Computed values

HSE06 hybrid DFT predicts that RbH (rubidium hydride) in P6_3/mmc, no. 194 (lattice parameters set to CsH values) has a computed E_gap of 3.74 eV. Experiment gives unstrained RbH (Fm-3m) a band gap of 4.91 eV (powder, optical transmission).
r2SCAN+D3(BJ)-ATM predicts that MgBe2ZnSe4 in P-42m, no. 111 has a computed E_gap of 3.11 eV.
evGW0@PBEsol predicts that Ag2SrGeCl6 in R3, no. 146 has a computed E_gap of 4.87 eV.
HSE06 hybrid DFT gives AgHf2Ti in P4/mmm, no. 123 a computed E_gap of 0.00 eV.
HSE06 hybrid DFT gives Ca2C3 in Pnnm a computed E_gap of 2.28 eV.
r2SCAN meta-GGA predicts that Sc3Ti3Ru2Al4 in I4/mmm, no. 139 (+2.25% shear, axes [100] and [001]) has a computed E_gap of 0.00 eV.
HISS gives Ag4SrSb2 in R-3m, no. 166 (lattice parameters set to Ag4SrAs2 values) a computed E_gap of 0.00 eV.
DFT (PBEsol) predicts that RuIr in P4/nmm, no. 129 (lattice parameters set to RuNi values) has a computed E_gap of 0.00 eV.